First-principles data

crystal  symmetry  case  theory  remark  result  experiment
gamma-Sr2GeSe4  -  -  r2SCAN+rVV10, with faces that a learned potential relaxed and DFT didn't  -  formation energy of a 5 nm particle, from slabs that a learned potential relaxed and DFT didn't -1.389 eV per atom  -
Na3AgO2  No. 72  -  HSE  -  volume 14.6 Å³ per atom  volume 14.74 Å³/atom (diffraction)
CaRh4Zn8  No. 139  no spin  r²SCAN  -  volume 15.5 Å³ per atom  -
ErUN2  No. 123  -  r²SCAN  -  shear modulus 123 GPa; Young's modulus 300 GPa  -
YNi2Si2(103)  No. 139  -  RPBE  on (103), next to Ni, Si and Y  energy of H2's fragments side by side in RPBE 0.13 eV  -
Co7RhPd24  No. 221  -  r²SCAN  -  largest atomic moment 2.36 μB; magnetisation 0.62 T; size of the spin polarisation at Fermi level 52 %; lead of parallel spins over the best other order 57 meV per magnetic atom  -
Zr15N16  P-1  (1-11) surface  r²SCAN  -  surface energy 1.51 J/m²  -
Cu19Sn16(01-2)  No. 1  -  r²SCAN  -  surface energy 0.90 J/m²  -
TlMgCl3 (thallium magnesium chloride)  No. 62  -  r2SCAN+rVV10  -  formation energy -1.84 eV per atom  -
Cu2CdSnSeS3  Cm  (100) surface  r²SCAN  may be polar  surface energy 0.48 J/m²  -
CrZr31N32  Pm-3m  -  r²SCAN  the magnetic order is undecided  largest atomic moment 2.39 μB; magnetisation 0.00 T; size of the spin polarisation at Fermi level 0.00 %  -
Li8Cd  No. 139  -  r²SCAN  -  density 1.58 g/cm³; energy above competing phases 3 meV/atom; cohesive energy 1.60 eV/atom; states at Fermi level 0.45 per eV per atom  -
Y3AlO6  No. 36  -  an estimate of Ce³⁺'s light (r2SCAN+U ΔSCF and a learned potential's force constants)  -  estimated Stokes shift of Ce³⁺ 0.37 eV; estimated width of each of Ce³⁺'s two emission bands at 300 K 256 meV  -
Hf2NbIn  No. 123  -  r2SCAN+rVV10  -  bulk modulus 119 GPa  -
body-centered cubic tungsten  -  isolated As solute atom  r²SCAN  -  heat of solution of As on W's site 1.74 eV; heat of solution of As on W's site at saturation 1.90 eV; change of volume by one atom of As on W's site -1.3 Å³  -
wurtzite gallium nitride  No. 186  Li_Ga center  the study of a defect (r2SCAN, against HSE06's band edges, with one trapped carrier's self-interaction removed)  -  defect's formation energy in mid-gap, under the growth that favours it 3.15 eV  -
moganite (SiO2)  C2/c  V on Si's site  r2SCAN, against HSE06's band edges  -  defect's donor level, below the conduction-band bottom 4.43 eV; defect's acceptor level, above the valence-band top 5.24 eV; defect's deepest level, from the nearer band edge 3.35 eV; peak of the defect's emission 3.33 eV; defect's classical barrier to capture 2.52 eV  -
GaTi3N2  P63/mmc  (10-10) surface  r²SCAN  -  adsorption energy of whole H2O in r2SCAN -0.80 eV  -
Cu3In2GaSe6  No. 5  Cr_Cu center  r2SCAN, against HSE06's band edges  -  defect's donor level, below the conduction-band bottom 0.25 eV; defect's deepest level, from the nearer band edge 0.25 eV; peak of the defect's emission 0.64 eV; defect's classical barrier to capture 1.58 eV  -
Rh2WO6(110)  No. 136  -  r²SCAN  -  surface energy 1.32 J/m²  -
VCl3·6H2O  No. 167  -  r2SCAN+rVV10  -  bulk modulus 27 GPa  -
AuScO2  No. 194  -  r²SCAN  -  magnetic moment 0.00 μB per atom  -
chalcopyrite CdSiAs2  I-42d  -  r2SCANh  -  volume 23.8 Å³ per atom  -
BiSb3Te3S3  No. 8  -  r2SCAN+rVV10  -  density 5.88 g/cm³; energy above competing phases 31 meV/atom; cohesive energy 3.00 eV/atom  -